{"compound": "trigonal Li₂HfN₂", "space_group": "P3̄m1, #164", "method": "DFT-r2SCAN", "crystal density [g/cm3]": 7.40, "ΔE vs. competing phases [meV per atom]": -106}
{"compound": "orthorhombic MgSiN₂", "space_group": "Pmc2₁, #26", "method": "DFT-r2SCAN", "crystal density [g/cm3]": 3.16, "cohesive energy of the solid [eV/atom]": 5.29, "experiment": "MgSiN2 (Pna21): density 3.12 g/cm³ (X-ray density, X-ray powder diffraction)"}
{"compound": "monoclinic La₄BiO₄(SO₄)(OH)S₂", "space_group": "P2₁/c, #14", "method": "DFT-r2SCAN", "crystal density [g/cm3]": 5.67, "ΔE vs. competing phases [meV per atom]": 12, "cohesive energy of the solid [eV/atom]": 5.67}
{"compound": "rhombohedral Ge₃(BO₃)₂", "space_group": "R3̄c, #167", "method": "r2SCAN+rVV10", "m_h* along the heaviest direction [m_e]": 8.76, "splitting between the top two valence bands at the VBM [eV]": 0.20, "minimum energy separation to the next conduction band for states near the CBM [eV]": 0.00, "closest approach in energy of the top valence band to the next lower band around the VBM [eV]": 0.00, "abs(E_c↑ − E_c↓) [eV]": 0.00, "magnitude of the exchange splitting of the valence band edge [eV]": 0.00}
{"compound": "hexagonal B₄N₃F₃", "space_group": "P6̄2m, #189", "method": "r2SCAN+rVV10", "crystal density [g/cm3]": 2.46, "ΔE vs. competing phases [meV per atom]": 22, "cohesive energy of the solid [eV/atom]": 6.25}
{"compound": "cubic MgNiAs", "space_group": "F4̄3m, #216", "method": "DFT-r2SCAN", "phonon-limited resistivity at room temperature along the most conductive direction (r2SCAN) [micro-ohm cm]": 16.15, "r2SCAN electrical resistivity anisotropy ratio (max/min)": 1, "phonon-limited resistivity at 77 K from the Ziman formula (r2SCAN) [micro-ohm cm]": 2.58, "temperature coefficient of the phonon-limited resistivity at room temperature in r2SCAN [% per K]": 0.36, "electron transport lifetime τ_tr at room temperature (Drude model, r2SCAN) [fs]": 9.4, "unscreened plasma frequency ω_p from the r²SCAN functional [eV]": 5.69}
{"compound": "InSn2Ta3O10", "space_group": "P4/mmm", "method": "DD-r2SCANH with spin-orbit coupling", "theoretical E_gap [eV]": 2.89}
{"compound": "BaInAsO", "space_group": "Cmc21", "method": "DFT-r2SCAN", "magnetic moment [μB/atom]": 0.00}
{"compound": "K2Na3Mg2P2", "space_group": "I4/mmm", "method": "r2SCAN+rVV10", "crystal density [g/cm3]": 1.59, "cohesive energy of the solid [eV/atom]": 2.26, "N(E_F) [per eV per atom]": 0.21}
{"compound": "TaNbS4", "space_group": "P-3m1", "method": "DFT-r2SCAN", "width of the photon-energy interval showing hyperbolic behaviour [eV]": 0.42, "C* (CIE L*C*h)": 24, "CIE 1976 lightness (L*)": 68, "red–green coordinate a*": 0.00, "b* color value (+ yellow, − blue)": 24, "smallest principal plasma frequency ħω_p [eV]": 1.48}
{"compound": "orthorhombic Cu₂ZnSnSe₄", "space_group": "Pmm2, #25", "method": "r2SCAN+rVV10", "volume per atom [A^3/atom]": 22.8, "experiment": "Cu2ZnSnSe4 (I-42m): volume 22.93 Å³/atom (diffraction)"}
{"compound": "cubic LiCa", "space_group": "Pm3̄m, #221", "method": "isotropic Eliashberg theory in PBEsol", "isotropic Eliashberg T_c [K]": 0.0}